When CsCl-type cesium iodide [Pm3̄m, no. 221] is calculated with DFT-PBE, the calculated smallest valence-to-conduction band separation at the same k-point is 3.78 eV. Experiment gives CsI (Pm-3m) a band gap of 6.3 eV (B2 (CsCl-type)).
When hexagonal Lu₅Sn₃ [P6₃/mcm, no. 193] is calculated with r2SCAN+rVV10, the unit cell dimension a is 8.683 Å and the lattice parameter c is 6.316 Å.
When orthorhombic cesium tetrachlorocuprate (Cs₂CuCl₄) [Pnma, no. 62] is calculated with PBE+D3, the elastic stiffness constant C33 is 23.3 GPa, the elastic stiffness constant C44 is 0.9 GPa and the elastic stiffness constant C66 is 3.5 GPa.
We ran r2SCAN with spin-orbit coupling on orthorhombic RbSb [P2₁2₁2₁, no. 19] (using the r2SCAN-rVV10 relaxed structure) and found that its calculated electronic band gap is 0.8 eV. Measurements on it find a band gap of 0.88 eV.
We ran PBE+U on 1T-vanadium(II) chloride and found that its enthalpy of formation is -1.6 eV atom⁻¹. When it is measured, the formation enthalpy is -110 kcal/mol, or -1.59 eV/atom (CdI2 type, 298 K).
We ran DFT-r2SCAN on Ni2MnGa [Fm-3m] and found that its unit cell dimension a is 5.770 Å. Measurements on it find a = 5.82 Å (L2_1 Heusler, approximate, above martensitic transformation temperature, neutron diffraction).
When Ca2ZnSi2O7 [P-421m] is calculated with r2SCAN+D4, the mean atomic volume is 13 A^3/atom. As measured, it has a volume of 12.80 Å³/atom (diffraction).
We ran DFT (LDA) on LaRh [Cmcm] and found that its mean atomic volume is 22 A^3/atom.
We ran rVV10 on α-TiPd and found that its magnetic moment per atom is 0.0 μ_B/atom.
We ran optB86b-vdW on Cr3Si-type triniobium aluminide and found that its enthalpy of formation is -0.2 eV atom⁻¹. In the lab, it shows a formation enthalpy of -77 kJ/mol (powder, 298 K, Knudsen effusion vapour pressure).
We ran revTPSS on orthorhombic CsHoZnTe₃ [Cmcm, no. 63] and found that its unit cell dimension a is 4.364 Å, its b is 17.207 Å and its lattice parameter c is 11.536 Å. Experiment gives CsHoZnTe3 (Cmcm) a = 4.376, b = 16.721, c = 11.582 Å (153 K, diffraction, on the paper's own axes).
When cubic europium (Eu) [Im3̄m, no. 229] is calculated with vdW-DF-cx (remark: in its own antiferromagnetic order), the magnetic moment per atom is 0.0 μ_B/atom.